Simulation summary

Mg2SnSiO6 (R3), on the lattice of Mg2GeSiO6 by PBEsol0 => computed minimum direct energy gap 6.407 eV
rock-salt NaF (Fm-3m) by HSE06@PBE => computed minimum direct energy gap 8.243 eV [experimental value: band gap 11.5 eV]
tetragonal Rb2CsScF6 (I4/m), -2.4% biaxial strain parallel to (110) by LAK => computed minimum direct energy gap 6.874 eV
rhombohedral HfZrNi2Sn2 (R3m), -2% uniaxial strain parallel to [0001] by GW (G₀W₀@PBE) => computed minimum direct energy gap 1.079 eV
MgB2H8 (P-3m1) by PBE0@PBE => computed minimum direct energy gap 6.870 eV
MgTiO3 (P4mm), at 2.5 GPa by mBJ => computed minimum direct energy gap 4.236 eV [experimental value: MgTiO3 (R-3) at ambient pressure: band gap 3.7 eV (298 K)]
CuPt-ordered In2PAs, +2% biaxial strain parallel to (0001) by HSE06@PBE (remark: doubtful: the gap is so narrow that the bands may be crossed or inverted) => computed minimum direct energy gap 0.069 eV
trigonal ScCuS2 (P3m1) by GW (G₀W₀@PBE) => computed minimum direct energy gap 2.594 eV [experimental value: smallest direct gap 2.3 eV (optical absorption)]
trigonal Cd2SSe (P3m1) by PBE0@PBE => computed minimum direct energy gap 2.218 eV
AlGa3O6 (Cm) by DFT-PBE => computed minimum direct energy gap 2.803 eV [experimental value: Al0.5Ga1.5O3 (alloy, monoclinic beta, C2/m): band gap 5.15 eV (film, XPS energy loss onset)]
tetragonal Pb2SSe (P4/nmm) by DFT (r2SCAN) => computed minimum direct energy gap 0.644 eV [experimental value: PbS0.5Se0.5 (alloy, Fm-3m): band gap 0.33 eV (300 K)]
vacancy-ordered double perovskite Cs2TiCl6, P = 6 GPa by TPSS => computed minimum direct energy gap 2.369 eV
BaO2 (Cmcm) by DFT (r2SCAN) => computed minimum direct energy gap 3.053 eV
monoclinic BaSnN2C2S2Cl2 (Pm), +0.8% biaxial strain parallel to (001) by DFT-PBEsol => computed minimum direct energy gap 2.747 eV
ZnSnBr6, two-dimensional (2D) nanosheet by DFT-PBEsol => computed minimum direct energy gap 2.102 eV
half-Heusler HfPtGe (F-43m) by hybrid DFT (HSE06) => computed minimum direct energy gap 2.348 eV
rock-salt ZnO by GW (G₀W₀@PBE) => computed minimum direct energy gap 2.972 eV [experimental value: ZnO (wurtzite, P63mc): band gap 3.4 eV (300 K)]
monoclinic MgZn6O7 (C2/m), uniaxial [010] strain of +2.4%, laterally clamped by DFT-PBE => computed minimum direct energy gap 1.173 eV
monoclinic NbSe2Br2 (C2/m), +3.6% biaxial strain parallel to (001) by HSE06@PBE => computed minimum direct energy gap 1.239 eV
Sc2Ge2Se5 (P-3m1) by rev-vdW-DF2 => computed minimum direct energy gap 0.778 eV
2H delafossite CuAlO2 by HSEsol => computed minimum direct energy gap 3.884 eV
monoclinic HfPtS2Se2 (P2/m), +2.25% shear deformation between [001] and [010] by GW (G₀W₀@PBE) => computed minimum direct energy gap 1.311 eV
tetragonal CsSnIBr2 (P4/mmm), +1% uniaxial strain parallel to [110] by DFT-PBEsol (remark: doubtful: the gap is so narrow that the bands may be crossed or inverted) => computed minimum direct energy gap 0.104 eV [experimental value: unstrained CsSnIBr2 (alloy, Pm-3m): band gap 1.62 eV (diffuse reflectance)]
tetragonal SnSiGe2 (P-4m2) by HSEsol => computed minimum direct energy gap 0.631 eV
Y2TaNbO8 (C2) by hybrid DFT (HSE06) => computed minimum direct energy gap 5.490 eV
ScAl3N4 (P3m1), at 4 GPa by GW (G₀W₀@PBE) => computed minimum direct energy gap 4.465 eV
wurtzite MgO, +0.8% uniaxial strain parallel to [11-20] by SCAN => computed minimum direct energy gap 4.095 eV [experimental value: unstrained MgO (Fm-3m): band gap 7.7 eV (direct, optical)]
SiGe3O8 (Immm), +1.5% biaxial strain in the (001) plane by PBE+D3(BJ) => computed minimum direct energy gap 1.382 eV
AlBN2 (Pm) by GW (G₀W₀@PBE) => computed minimum direct energy gap 4.407 eV
rhombohedral Ge3Si2 (R3m) by HSEsol => computed minimum direct energy gap 1.392 eV
ScInN2 (P3m1) by GW (G₀W₀@PBE) => computed minimum direct energy gap 2.162 eV
rock-salt LiCl (Fm-3m) by SCAN => computed minimum direct energy gap 7.280 eV [experimental value: band gap 9.4 eV (NaCl structure)]